DFT results

compound, space group, case, expt., method, remark, result
ordered Mg0.25Hg0.75Te, #215, -, -, r2SCAN, -, lattice parameter a 6.545 Å; density 6.730 g/cm^3; average nearest-neighbor distance 2.818 Å
Nb5Hf, #12, uniaxial strain ε = -1% along [100], -, r2SCAN, -, lattice parameter a 10.28 Å; lattice constant b 3.358 Å; lattice parameter c 6.734 Å; density 9.550 g/cm^3; average nearest-neighbor distance 2.804 Å; shortest Hf–neighbor distance in the first coordination shell 2.944 Å
Ba3OS2, P-3m1, -, -, HSE06, -, lattice parameter a 4.302 Å; lattice parameter c 10.66 Å; density 4.781 g/cm^3; average nearest-neighbor distance 3.017 Å; average distance between Ba and its 6 nearest neighbours 3.059 Å
AgCuPS4, #82, -3% isotropic strain within the (001) plane, -, r2SCAN, -, lattice parameter a 5.751 Å; lattice parameter c 9.018 Å; density 3.681 g/cm^3; average nearest-neighbor distance 2.144 Å; shortest Ag–neighbor distance in the first coordination shell 2.503 Å; longest Ag bond length in the first coordination shell 2.503 Å
CaHfNi2, #123, -, -, r2SCAN, -, lattice parameter a 3.225 Å; lattice parameter c 6.878 Å; density 7.800 g/cm^3; average nearest-neighbor distance 2.757 Å
spinel MgTi2O4, -, -, "a = 8.474 Å (spinel, powder), density 4.05 g/cm³ (spinel, pycnometry)", r2SCAN, -, lattice parameter a 8.454 Å; density 4.046 g/cm^3; average nearest-neighbor distance 1.979 Å; shortest O–neighbor distance in the first coordination shell 1.952 Å; longest O bond length in the first coordination shell 2.046 Å
Sn2PbSi5, #111, uniaxial strain ε = -2.25% along [001], -, r2SCAN, -, lattice parameter a 5.958 Å; lattice parameter c 5.758 Å; density 4.752 g/cm^3; average nearest-neighbor distance 2.479 Å; shortest Sn–neighbor distance in the first coordination shell 2.588 Å; longest Sn bond length in the first coordination shell 2.588 Å
TiPt2Se4Te2, #164, uniaxial strain ε = +2% along [11-20], -, r2SCAN+D3(BJ), -, lattice parameter a 3.793 Å; lattice parameter c 16.44 Å; density 8.079 g/cm^3; average nearest-neighbor distance 2.580 Å; shortest Pt–neighbor distance in the first coordination shell 2.544 Å; longest Pt bond length in the first coordination shell 2.632 Å
FeCo4Mn, P6/mmm, -1.2% uniaxial strain along [0001], -, PBEsol, doubtful, lattice parameter a 3.909 Å; lattice parameter c 4.784 Å; density 9.091 g/cm^3; average nearest-neighbor distance 2.302 Å; shortest Mn–neighbor distance in the first coordination shell 2.392 Å; longest Mn bond length in the first coordination shell 2.564 Å
Re3Si4, #139, -, -, r2SCAN, -, lattice parameter a 3.056 Å; lattice parameter c 19.47 Å; density 12.25 g/cm^3; average nearest-neighbor distance 2.520 Å; shortest Si–neighbor distance in the first coordination shell 2.473 Å; longest Si bond length in the first coordination shell 3.056 Å
ilmenite-type sodium niobium oxide, -, -1% isotropic strain within the (0001) plane, "unstrained NaNbO3 (Pbcm): density 4.57 g/cm³ (theoretical (X-ray) density); unstrained NaNbO3 (R-3): a = 5.335, c = 15.611 Å (diffraction)", r2SCAN, -, lattice parameter a 5.289 Å; lattice parameter c 15.64 Å; density 4.309 g/cm^3; average nearest-neighbor distance 1.976 Å; shortest O–neighbor distance in the first coordination shell 1.886 Å; longest O bond length in the first coordination shell 1.886 Å
Sr3OS2, #164, -, -, HSE06, -, lattice parameter a 4.049 Å; lattice parameter c 10.04 Å; density 3.997 g/cm^3; average nearest-neighbor distance 2.841 Å